- C2H6N4Se2 (P21/c), at 4.5 GPa: r2SCAN+D3(BJ)-ATM (remark: doubtful) hole effective mass (harmonic mean over directions) 1.460 m0
- Co<sub>2</sub>NiSi<sub>2</sub> (#160): RPA@r2SCAN (remark: doubtful: it includes the strain energy of another functional's geometry) formation energy from the elements -0.26 eV per atom
- Zr<sub>10</sub>CrW (#2): GGA-PBEsol θ<sub>D</sub>^el 265.6 K
- Ru<sub>3</sub>CoNiGa<sub>5</sub> (#99), under 8 GPa: HSE electronic density of states near the Fermi level (within about 0.2 eV) 0.287 states/eV per atom
- Si5GeN8 (Cc): GGA-PBEsol formation energy from the elements -1.09 eV per atom
- Rb2UO4 (Cmmm): GGA-PBEsol polycrystalline transverse sound velocity 2.128 km/s, θ<sub>D</sub>^el 246.5 K
- Rh (Fm-3m), +1% uniaxial strain along [110]: CHGNet 0.3.0 (machine-learned potential) cell volume per atom 14.3 Å^3/atom [experiment: unstrained Rh (Fm-3m): volume 13.75 Å³/atom (diffraction)]
- C (R-3m): rVV10 calculated E<sub>gap</sub> 0.00 eV [experiment: C (phase not stated): band gap 5.5 eV (293 K, insulating carbon)]